Calculated properties

At the GW (G0W0 from PBE) level, YScAlN₃ (space group P3m1, trigonal) (+1.5% biaxial strain in (0001), no Poisson relaxation) shows a computed Eg^dir of 2.393 eV. According to DFT-LDA, SnSi4C5 (space group I-4m2) (-0.75% biaxial strain in the (100) plane) has a computed Eg^dir of 1.082 eV. At the rSCAN level, an atomically thin sheet of SnPtS₄ shows a hole effective mass (harmonic mean over directions) of 0.473 m_0. According to SevenNet-l3i5 (machine-learned potential), RbBiF₄ (space group R-3m, rhombohedral) (at the lattice parameters of KBiF₄) has a wavenumber of the lowest-lying optical phonon at the Brillouin zone centre (negative if imaginary) of 24.67 cm⁻¹. According to r2SCAN meta-GGA, Zr₂NbHfSi₄ (space group Pm, monoclinic) has a heat of formation of -0.8 eV/atom. At the DFT-LDA level, WTi₂VS₈ (space group Cmm2, orthorhombic) (biaxial ε∥ = +3.6%, (001) plane) shows a cell volume per atom of 19 A^3/atom. At the DFT (PBEsol) level, CuCrO₂ (copper(I) chromite) (space group C2/m, monoclinic) (+2.4% uniaxial deformation along [001], cell otherwise fixed) (remark: doubtful) shows a hole effective mass (harmonic mean over directions) of 2.675 m_0. At the DFT (PBE) level, GeSiO₄ (space group P2₁, monoclinic) (biaxial ε∥ = -1.5%, (001) plane) shows a computed Eg^dir of 4.036 eV. At the PBE+U level, Ca₂CrV₂O₉ (space group P2₁, monoclinic) shows a maximum local spin moment of 1.070 Bohr magnetons. Experiment gives Cr2F5 (C2/c) a volume of 12.87 Å³/atom (diffraction). At the PET-OMat-S (machine-learned potential) level, Cr₂F₅ (dichromium pentafluoride) (space group C2/c, monoclinic) shows a cell volume per atom of 14 A^3/atom. At the MACE-MPA-0+D3(BJ) (machine-learned potential) level, MgCd₂SnO₄ (space group Amm2, orthorhombic) (remark: doubtful: it relaxed to a cell whose proportions differ from the given one's by over 8%) shows a cell volume per atom of 15 A^3/atom. At the r2SCAN meta-GGA level, Ga3P2As (space group Cm) (Cm order) (remark: doubtful: it includes the strain energy of another functional's geometry) shows a heat of formation of -0.5 eV/atom. Experimentally, BN (hexagonal (h-BN), P63/mmc) has a smallest direct gap of 6.4 eV (film, 300 K, photocurrent spectroscopy). At the DFT (PBE) level, wurtzite boron nitride shows a computed Eg^dir of 8.237 eV. According to DFT-LDA, BiAsSe₂Te (space group R3m, rhombohedral) (at the lattice parameters of BiSbSe₂Te) (remark: without LO-TO splitting) has a highest Γ-point phonon frequency of 184 cm⁻¹. According to Stillinger-Weber (force field), Cd₂Hg₂SeSTe₂ (space group Pmm2, orthorhombic) (biaxial ε∥ = -1.5%, (010) plane) has an E(ε) − E(0) of 3.184 meV/atom and a mean in-plane stress σ∥ (positive = tensile) of -1.138 GPa. At the DFT (PBEsol) level, BiCoS₃ (space group P4mm, tetragonal) (uniaxial [001] strain of +2%) shows a cell volume per atom of 19 A^3/atom. According to DFT (PBEsol), MnGeO₃ (manganese metagermanate) (space group R3c, rhombohedral) (remark: not the ground state) has a heat of formation of -1.5 eV/atom. At the r2SCAN meta-GGA level, Ni₃AuIn₂ (space group P-3m1, trigonal) (remark: doubtful: it includes the strain energy of another functional's geometry) shows a heat of formation of -0.1 eV/atom. According to DFT (PBEsol), BaCaYAsO₆ (space group F-43m, cubic) has a computed Eg^dir of 3.349 eV. According to DFT (PBEsol), HfTiO₄ (hafnium titanate) (space group P2₁/c, monoclinic) (uniaxial [100] strain of +2%) has a wavenumber of the lowest-lying optical phonon at the Brillouin zone centre (negative if imaginary) of -159.0 cm⁻¹. According to DFT (PBEsol), AgNaCl₂ (space group R-3m, rhombohedral) has a heat of formation of -1.1 eV/atom. At the HSE06 hybrid DFT level, CdZnO2 (space group P3m1) (-3% uniaxial strain along [0001]) shows a computed Eg^dir of 1.272 eV. At the DFT (PBEsol) level, InGaAl₂Se₆ (space group R3, rhombohedral) (uniaxial [11-20] strain of -1%) (remark: doubtful: the gap is so narrow that the bands may be inverted) shows an electron band mass of 0.05 m_0. According to TPSS, TaNb₃S₈ (space group R3m, rhombohedral) (remark: doubtful: it includes the strain energy of another functional's geometry) has a heat of formation of -1.0 eV/atom. At the r2SCAN meta-GGA level, BaNi₂GePb (space group I4mm, tetragonal) shows a computed band gap of 0.0 eV. According to PET-OMAD-S (machine-learned potential), Ga₄NP₂Sb (space group P-4m2, tetragonal) has a G_VRH of 38.96 GPa, a polycrystalline Young's modulus (Hill) of 101.3 GPa, a second-order elastic constant C11 of 135.9 GPa, a second-order elastic constant C12 of 58.22 GPa, a second-order elastic constant C13 of 64.09 GPa and a second-order elastic constant C33 of 119.0 GPa. At the HSE06 hybrid DFT level, CdMnTe2 (space group Cm) (+3% uniaxial strain along [100]) shows a total magnetic moment per atom of 0.0 Bohr magnetons per atom. At the DFT (PBEsol) level, KLiNb₂O₆ (space group C2, monoclinic) (biaxial ε∥ = +1.6%, (001) plane) (remark: doubtful) shows an electron band mass of 4.27 m_0. According to DFT (PBEsol), Ti₇NiSi₈ (space group Pm, monoclinic) has a heat of formation of -0.7 eV/atom. As measured, TiNi (P21/m) has a volume of 13.68 Å³/atom (diffraction). At the DFT (PBEsol) level, TiNi (titanium nickelide) (space group P-6m2, hexagonal) shows a cell volume per atom of 13 A^3/atom. Experiment gives unstrained CuAlSiSe4 (tetragonal) a density of 4.23 g/cm³. According to DFT (PBE), CuAlSiSe₄ (space group I-4, tetragonal) (biaxial ε∥ = -3%, (001) plane) has an a-axis lattice constant of 5.355 Å, a unit-cell edge length c of 11.00 Å, a density ρ of 4.577 g/cm^3, an average nearest-neighbour interatomic distance of 2.344 Å, a d_min(Se–first shell) of 2.312 Å and a d_max from Se to its first coordination shell of 2.426 Å. According to DFT (PBE), BaSrHfTiO6 (space group Cm) (-2% uniaxial strain along [001]) (remark: doubtful) has a hole effective mass (harmonic mean over directions) of 1.266 m_0.